First-principles data

At the r2SCAN level, Ba2ZrSnO6 in P4/mmm (+2.4% biaxial strain in the (001) plane, other dimensions held) shows a harmonic mean of the directional hole effective masses of 1.447 m0.
Experiment gives unstrained Cu3SbS4 (I-42m) a volume of 19.49 Å³/atom (diffraction). At the r2SCAN level, famatinite (Cu3SbS4) (+3% biaxial strain in the (100) plane) shows a V/N of 19.8 A^3/atom.
At the PBEsol level, trigonal Ta3Nb3C2S4 in P-3m1 shows a calculated energy gap of 0.00 eV.
According to SevenNet-l3i5 (machine-learned potential), trigonal Al2PAs in P3m1 has a V/N of 22.0 A^3/atom.
At the PBE level, monoclinic YSc2N3 (yttrium scandium nitride) in C2/m (+1% biaxial strain in the (100) plane) shows a V/N of 12.8 A^3/atom.
According to PBE+D3(BJ), trigonal Pb2CGe in P3m1 has an E_form of 1.06 eV per atom.
According to r2SCAN, tetragonal intermetallic PdRu in P4/mmm has a calculated energy gap of 0.00 eV.
At the PBE level, trigonal TaNbMo2P4 (tantalum niobium molybdenum phosphide) in P3m1 (+3.6% shear strain between [1-100] and [0001]) shows an average nearest-neighbor distance ⟨dNN⟩ of 2.455 angstrom, a minimum first-shell coordination distance d_min of Mo of 2.421 angstrom and a largest Mo–ligand distance in the first coordination shell of 2.525 angstrom.
According to r2SCAN, RhCu2Al3 in Fmm2 has a lattice parameter a of 4.681 angstrom, a length of lattice vector b of 9.297 angstrom, a unit cell dimension c of 7.599 angstrom, a volumetric mass density of 6.245 g/cm3, an average nearest-neighbor distance ⟨dNN⟩ of 2.466 angstrom and a minimum first-shell coordination distance d_min of Cu of 2.341 angstrom.
According to PBE, gamma-MgH2 (+1% biaxial strain in the (001) plane) has a harmonic mean of the directional hole effective masses of 1.057 m0, a strain energy per atom of 0.507 meV/atom and an average in-plane stress (σxx + σyy)/2 (tensile > 0) of 0.968 GPa.
According to LDA, monoclinic SnGeO2 in Cm has a calculated energy gap of 1.33 eV.
At the HSE06@PBE level, a nanosheet of GeSe shows a valence band maximum below the vacuum level of 4.39 eV.
At the r2SCAN level, orthorhombic intermetallic LaZn2Pt3 in Cmmm (remark: doubtful: the k-mesh, or the interpolation on it, may be too coarse) shows a D(E) averaged from about 0.2 eV below to about 0.2 eV above EF of 0.497 states/eV per atom.
According to PET-OMat-S (machine-learned potential), tetragonal AgBiGe2P4 in I-4 has a frequency of the lowest Γ-point optical mode (negative values denote imaginary frequencies) of 45.10 cm-1.
Experiment gives unstrained Ni4B3 (C2/c) a volume of 8.52 Å³/atom (diffraction). At the MACE-MPA-0 (machine-learned potential) level, monoclinic Ni4B3 (+1% biaxial strain in the (001) plane) shows a V/N of 8.5 A^3/atom.
At the AM05 level, orthorhombic FeTeSe in Pmn2_1 (remark: doubtful: the gap is so narrow that the bands may be inverted) shows a CBM effective mass of 1.22 m0.